DFT (r2SCAN) predicts that UNiSi (Pnma, No. 62) has a formation enthalpy of -0.6 eV per atom. DFT (r2SCAN) predicts that Mn<sub>8</sub>Al<sub>9</sub>Si<sub>7</sub> (P4mm, No. 99) has a formation enthalpy of -0.3 eV per atom. DFT (r2SCAN) predicts that AgTl3 (Pm-3m) has a formation enthalpy of 0.1 eV per atom. r2SCAN+rVV10 predicts that Eu(OH)<sub>2</sub>Br (P2<sub>1</sub>/m, No. 11) has a formation enthalpy of -2.0 eV per atom. DFT (r2SCAN) gives Mo<sub>4</sub>MnSiB<sub>2</sub> (I4/mcm, No. 140) a formation enthalpy of -0.5 eV per atom. DFT-PBE predicts that CeBC8 (C2/m) has a formation enthalpy of -0.1 eV per atom. DFT (r2SCAN) gives ZrNb3 (Fm-3m) a formation enthalpy of 0.1 eV per atom. r2SCAN+rVV10 gives BiSb<sub>3</sub>Te<sub>6</sub> (R3m, No. 160) a formation enthalpy of -0.2 eV per atom. r2SCAN+rVV10 predicts that CsMg<sub>2</sub>Mn<sub>2</sub>As<sub>3</sub> (P4mm, No. 99) has a formation enthalpy of -0.7 eV per atom. r2SCAN+rVV10 gives Cu<sub>4</sub>NbS<sub>4</sub>Cl (C2, No. 5) a formation enthalpy of -0.7 eV per atom. r2SCAN+rVV10 gives CsLiSnSe<sub>2</sub> (Pnma, No. 62) a formation enthalpy of -1.1 eV per atom. DFT-PBE predicts that LiCa (Cmcm, No. 63) has a formation enthalpy of 0.0 eV per atom. r2SCAN+U gives MnNbI<sub>5</sub> (Ama2, No. 40) a formation enthalpy of -0.7 eV per atom. r2SCAN+rVV10 predicts that CaS (F-43m) has a formation enthalpy of -2.1 eV per atom. In the lab, CaS (Fm-3m) shows a formation enthalpy of -480 kJ/mol (298 K). DFT (r2SCAN) predicts that Sn3As2 (P-3m1) has a formation enthalpy of 0.0 eV per atom. r2SCAN+U+rVV10 gives MgMnF<sub>4</sub> (I4<sub>1</sub>md, No. 109) a formation enthalpy of -3.4 eV per atom. DFT-PBEsol gives Cs<sub>3</sub>OCl (I4/mcm, No. 140) a formation enthalpy of -1.4 eV per atom. DFT (r2SCAN) predicts that Li<sub>3</sub>AsF<sub>6</sub> (P1, No. 1) has a formation enthalpy of -2.8 eV per atom. r2SCAN+rVV10 gives K2LiRhCl6 (Fm-3m) a formation enthalpy of -1.7 eV per atom. r2SCAN+U gives α-ferrous molybdate a formation enthalpy of -1.8 eV per atom. Measurements on FeMoO4 (C2/m) find a formation enthalpy of -1060 kJ/mol (298 K, Kubaschewski's thermochemical tables). DFT-PBE predicts that Zr<sub>4</sub>FeNi (I422, No. 97) has a formation enthalpy of -0.2 eV per atom. DFT-PBE predicts that CaO2H2 (Pmmn) has a formation enthalpy of -1.8 eV per atom. As measured, CaO2H2 (portlandite, P-3m1) has a formation enthalpy of -235.8 kcal/mol (298 K). r2SCAN+rVV10 predicts that Li2BiO2I (Pmm2) has a formation enthalpy of -1.5 eV per atom. r2SCAN+U gives Sr4MnRuO8 (Cmmm) a formation enthalpy of -2.6 eV per atom. r2SCANh gives Cu<sub>2</sub>MgZrO<sub>4</sub> (P-3m1, No. 164) a formation enthalpy of -1.9 eV per atom. r2SCAN+rVV10 predicts that RbPbBr<sub>3</sub> (R-3, No. 148) has a formation enthalpy of -1.4 eV per atom. DFT (r2SCAN) gives Mn<sub>5</sub>Fe<sub>2</sub>S<sub>8</sub> (Pm, No. 6) a formation enthalpy of -0.9 eV per atom. r2SCAN+rVV10 predicts that BiIn<sub>2</sub>Te<sub>2</sub> (P-3m1, No. 164) has a formation enthalpy of -0.3 eV per atom. DFT (r2SCAN) gives CrRe2Ir2 (P63/mmc) a formation enthalpy of -0.1 eV per atom. DFT (r2SCAN) gives Cu<sub>3</sub>S<sub>2</sub> (Im-3, No. 204) a formation enthalpy of -0.1 eV per atom. r2SCAN+rVV10 predicts that Cs2NaBiI6 (Fm-3m, no. 225) has a formation enthalpy of -1.2 eV per atom. DFT (r2SCAN) predicts that LiCu<sub>3</sub>Ni<sub>4</sub>O<sub>8</sub> (C2/m, No. 12) has a formation enthalpy of -1.1 eV per atom.